First-principles data

tetragonal NpOSe in P4/nmm, point defect Cl_Se, 1 of 8 replaced by r2SCAN (remark: doubtful) -> DOS within ~0.4 eV of EF 0.371 states/eV per atom, spin polarisation near the Fermi level 97.47 %
tetragonal intermetallic Ta2Mn in I4/mmm by r2SCAN -> average volume per atom 15.5 Å3/atom
tetragonal ScRuFe2C (scandium ruthenium iron carbide) in P4/mmm, point defect Vac_Fe[0], 30-atom cell, μi = μi(pure element) by r2SCAN -> formation enthalpy 0.76 eV
tetragonal intermetallic HfPd14Ag in P4/mmm, point defect Vac_Pd[0] (site 5 of 5), supercell of 32 atoms by PBEsol -> DOS within ~0.4 eV of EF 1.116 states/eV per atom
hexagonal Ti3Cr2Si3 (titanium chromium silicide) in P6_3/mcm by r2SCAN -> unit cell dimension a 7.209 Å, c-axis length 4.803 Å
Hf4GeSi in P4/mcc, (101) surface, 4.1 Å film by r2SCAN -> average nearest-neighbor distance 2.729 Å, vertical distance between the film's topmost and bottommost nuclei 2.826 Å, minimum atomic pair distance r_min 2.566 Å
inverse Heusler CoGaMn2 in F-43m, point defect Ru_Co, 1 of 8 replaced by N12 (remark: doubtful: it includes the strain energy of another functional's geometry) -> substitutional energy 0.31 eV
orthorhombic Ag2SSe2Sn(010) surface in Cmc2_1, thickness t = 7.2 Å by PET-MAD-S 1.6 (machine-learned potential) -> surface energy per unit area 0.18 J m-2
NbP2 in C2/m by PET-OMat-S (machine-learned potential) -> average volume per atom 16.3 Å3/atom
wurtzite indium monoarsenide by r2SCAN+rVV10 -> average volume per atom 28.1 Å3/atom [observed: InAs (F-43m): volume = 27.79 Å³/atom (diffraction)]
LiAlO2 in I41/amd by HSE06 -> computed largest gap near EF 8.124 eV, computed ε(lowest unoccupied) − ε(highest occupied) 8.124 eV
orthorhombic Al2As2GaInP2 in Pmm2 by GFN1-xTB (tight binding) -> enthalpy of mixing ΔH_mix from the Pmm2 end members InGa3As2P2 and InAl3As2P2 -31.42 meV atom⁻¹
orthorhombic Ti3ZnO (titanium zinc oxide) in Cmcm by BEEF-vdW -> DOS within ~0.4 eV of EF 0.749 states/eV per atom
tetragonal V7Ge (vanadium germanide) in I4/mmm by r2SCAN -> E_f -0.15 eV per atom
monoclinic AsPSe2Y4 in P2/m by r2SCAN -> DOS within ~0.4 eV of EF 0.312 states/eV per atom
trigonal intermetallic GdPdIn in P31m, point defect Vac_Pd[0] (9-fold site), 27-atom cell, μi = μi(pure element) by SevenNet-l3i5 (machine-learned potential) -> formation enthalpy 1.78 eV
monoclinic Pt3S4Se4V in Pm, two-dimensional (2D) nanosheet, 1 ML by vdW-DF -> maximum local spin moment 1.150 μB
Ga2AlN2As in Pm, neutral Al-on-Ga antisite (site 3 of 4), 24-atom cell by mBEEF -> DOS within ~0.4 eV of EF 0.065 states/eV per atom
NaAg2PS4 in I-42m by HSE06 -> computed largest gap near EF 2.748 eV, computed ε(lowest unoccupied) − ε(highest occupied) 2.748 eV
monoclinic intermetallic Ag8In3(100) surface in C2/m, thickness t = 4.5 Å by HSE06 -> computed band-gap energy 0.00 eV
trigonal barium zinc oxide (BaZnO2) in P3_121 by r2SCAN -> C44 42.29 GPa, polycrystalline Poisson's ratio ν (Hill average) 0.327, longitudinal wave velocity of the polycrystalline aggregate 4.941 km s⁻¹, polycrystalline transverse sound velocity 2.505 km s⁻¹, θD from the mean sound velocity 326.4 K
gallium monoselenide (GaSe), point defect Se_Ga[0] in a sheet, supercell of 36 atoms by HSE06 (remark: doubtful) -> electron affinity (EA) 4.80 eV
orthorhombic intermetallic TaW2Mo in Imm2 by r2SCAN -> unit cell dimension a 3.193 Å, b-axis lattice constant 4.519 Å, c-axis length 9.021 Å, theoretical density 16.45 g/cc, average nearest-neighbor distance 2.745 Å, minimum atomic pair distance r_min 2.736 Å
monoclinic intermetallic BaSr4Ca8(100) surface in C2/m, thickness t = 12.6 Å by HSE06 -> electron work function 2.73 eV
wurtzite GaN in P63mc, Au substituting for Ga, 1 in 18 by r2SCAN+D3(BJ) -> net μ_spin per cell 2 μB, maximum local spin moment 0.494 μB
RbNdS2 in R-3m, (11-20) surface, 4.1 Å film by PBEsol+SOC -> electron affinity (EA) 3.66 eV
tetragonal GeSiTi4(101) surface in P4/mcc, thickness t = 3.9 Å by LDA (remark: doubtful: it includes the strain energy of another functional's geometry) -> surface energy per unit area 2.28 J m-2
tetragonal AgLiO4S(100) surface in I-4, thickness t = 7.6 Å by r2SCAN -> surface energy per unit area 0.37 J m-2
rhombohedral intermetallic Mg4Rh2PtAu(10-10) surface in R-3m, thickness t = 5.1 Å by BEEF-vdW -> DOS within ~0.2 eV of EF 0.521 states/eV per atom
tetragonal intermetallic TiMnCu4Ga2 in P4/mmm, point defect Hf_Ti, 1 of 4 replaced by r2SCAN -> unit cell dimension a 4.233 Å, c-axis length 5.943 Å, mean dopant–neighbour distance over the 14 closest atoms 2.801 Å, volumetric strain based on volume per atom 1.326 %
hexagonal intermetallic YPt2Ni3 in P6/mmm, point defect Lu_Y, 1 of 6 replaced by PBEsol (remark: doubtful) -> spin polarisation near the Fermi level -8.54 %, net μ_spin per cell 2.821 μB, maximum local spin moment 0.165 μB
gasparite-(La) (lanthanum orthoarsenate), point defect Ge_As, 1 of 4 replaced by r2SCAN+D3(BJ) (remark: doubtful: it includes the strain energy of another functional's geometry) -> substitutional energy 1.60 eV